Computed values

Compound  Space group  Case  Method  Remark  Result  experiment
Ti3MoGa2  Cmmm  -  PET-OMAD-S (machine-learned potential)  -  K_0 139 GPa  -
Ge2Bi3SbTe8  P1  Ge_{Te}⁰ (site 8 of 8), 28 atoms per supercell, pure elements as reference  r2SCAN  doubtful: it includes the strain energy of another functional's geometry  E_f 2.00 eV  -
MnKRbF6  F-43m  Vac_{Rb}⁰, 36-atom simulation cell  TASK  -  total spin moment per cell 11 μB; max. atomic spin moment m_s 2.789 μB  -
Au3Cu5  Cmmm  Zn substituting for Cu (site 1 of 3), 1 in 20  optPBE-vdW  -  electronic DOS in a window of about ±0.4 eV centered on the Fermi energy 0.278 states/eV per atom  -
inverse Heusler Mn2CoGa  F-43m  Rh substituting for Co, 1 in 8  r2SCAN  doubtful  ΔE_sub -1.05 eV  -
AgPd2RhMg4  R-3m  -  LDA  -  electronic DOS in a window of about ±0.4 eV centered on the Fermi energy 0.399 states/eV per atom  -
PdS  P6_3/mmc  -  r2SCAN  -  average volume per atom 16.2 A^3/atom  PdS (P42/m): volume = 17.07 Å³/atom (diffraction)
ordered Cs0.5Rb0.5CdP(11-20)  P-3m1  d_slab = 4.4 Å  HSE06  -  surface energy 0.29 J/m²  -